SCAN0 run on chalcopyrite GaCuS2 [I-42d] finished: calculated smallest direct gap = 3.075 eV; vs experiment: band gap 2.38 eV (chalcopyrite, 298 K)
vdW-DF-cx run on Ni3Ge [P63/mmc] finished: calculated band gap = 0.00 eV
DFT (PBEsol) run on AuLiH2S2 [Pm], at 6 GPa finished: volume = 12.8 Å³ per atom
HSEsol run on SnFe3 [P63/mmc] finished: calculated band gap = 0.00 eV
r2SCAN+D3(BJ) run on ClBr [P21/c] finished: volume = 31.9 Å³ per atom
HSE06 hybrid DFT run on In3CuSr [I4mm] finished: volume = 25.3 Å³ per atom
DFT-LDA run on Tl2SnCl6 [Fm-3m], +1.5% biaxial strain in the (001) plane, other dimensions held (remark: doubtful) finished: hole mass (harmonic mean over directions) = 1.342 m_e
PET-OMAD-S (machine-learned potential) run on Sc3BiTe2 [Immm] finished: volume = 24.9 Å³ per atom
DFT (PBEsol) run on ZrNiAl-type SnAgEr finished: density of states within about 0.2 eV of the Fermi level = 2.716 states/eV per atom, spin polarisation near the Fermi level = -85.09 %, largest spin moment on one atom = 2.498 μB
DFT (PBEsol) run on SnTe2 [Pa-3], -3% biaxial strain in the (111) plane finished: energy relative to the unstrained cell = 1.654 meV/atom, mean in-plane stress, positive in tension = -0.283 GPa
AM05 run on SnSr3S [Pm-3m] finished: volume = 35.2 Å³ per atom
PET-OMat-S (machine-learned potential) run on Pt7Co2 [P-31m] finished: lowest optical phonon at the zone centre (negative if imaginary) = 63.95 cm⁻¹
TASK run on 9R-RuBaO3 finished: density of states within about 0.4 eV of the Fermi level = 0.569 states/eV per atom
r2SCAN meta-GGA run on Ba4Zn2Al [R-3m] finished: formation energy = -0.11 eV per atom
r2SCAN meta-GGA run on B20 SnRh, at 1.5 GPa finished: volume = 17.0 Å³ per atom; vs experiment: SnRh (P213) at ambient pressure: volume 16.90 Å³/atom (diffraction)
DFT (PBEsol) run on NbAlHfN3 [P-3m1], P-3m1 order with 0% unlike pairs finished: density of states within about 0.4 eV of the Fermi level = 0.262 states/eV per atom, energy relative to the P3m1 order = -15.09 meV/atom
PET-OMat-S (machine-learned potential) run on bcc W finished: bulk modulus = 293 GPa; vs experiment: bulk modulus 311 GPa (bcc)
rev-vdW-DF2 run on Pb5GeO8 [P-1], -1% biaxial strain in the (001) plane finished: calculated band gap = 2.16 eV
HSE06 hybrid DFT run on IrCoPb2 [P4/mmm] finished: density of states within about 0.2 eV of the Fermi level = 0.482 states/eV per atom, spin polarisation near the Fermi level = -26.67 %, largest spin moment on one atom = 1.962 μB
SCAN0 run on In4Ag4S6TeSe [P1], on the lattice of Ag4Tl4S6TeSe finished: calculated smallest direct gap = 2.084 eV
r2SCAN meta-GGA run on Al4In2As3P3 [P3m1] finished: volume = 23.3 Å³ per atom
DFT (PBEsol) run on AuNi2Fe [R-3m], -1.5% biaxial strain in the (0001) plane finished: volume = 12.4 Å³ per atom
HSE06 hybrid DFT run on Tl2MnSnTe4 [I-42m] finished: calculated band gap = 1.09 eV
mBEEF run on Al3Ag4 [I4mm], +1.2% biaxial strain in the (001) plane (remark: doubtful) finished: density of states within about 0.2 eV of the Fermi level = 0.396 states/eV per atom